First-principles data

Compound & Symmetry & System & Functional & Remark & Computed band gap E_g [eV] & observed \\
\hline
CdCaBaP2 & No. 36 & in the unit cell of BaCaZnP2 & B1WC & - & 1.66 & - \\
Ga2PbPt2 & No. 194 & in the unit cell of Pt2PbSi2 & DFT-PBEsol & - & 0.00 & - \\
Zn2CdSTe2 & No. 21 & +2% (001) biaxial strain & HSE12 & - & 0.94 & - \\
RhAgSi2 & No. 11 & - & DFT (LDA) & - & 0.00 & - \\
zirconium diiodide (ZrI2) & No. 164 & - & r²SCAN+D3(BJ) & - & 0.00 & ZrI2 (α (β-MoTe2 type), P21/m): band gap = 0.1 eV (approximate, electrical) \\
ordered Ga2Sb1.5As3.5 & No. 146 & - & PBEsol0 & doubtful & 1.01 & - \\
wurtzite indium antimonide & No. 186 & pressurized to 1 GPa & r²SCAN+D3(BJ) & - & 0.18 & InSb (sphalerite, F-43m) at ambient pressure: band gap = 0.18 eV (at Γ) \\
Bi2SnZn & No. 59 & under uniaxial strain of +2% in the [001] direction, other dimensions fixed & DFT-HSE06 & - & 0.00 & - \\
Al12W & No. 204 & - & DFT-r2SCAN & - & 0.00 & - \\
AlVLa2O6 & No. 123 & - & DFT-PBEsol & - & 0.00 & - \\
Mg5CaAs4 & No. 164 & - & DFT-HSE06 & - & 1.65 & - \\
tungsten disulfide (WS2) & No. 187 & pressurized to 1.5 GPa & HSEsol & - & 1.80 & WS2 (P-6m2): optical gap = 2.0 eV (film, 1 layer, photoluminescence) \\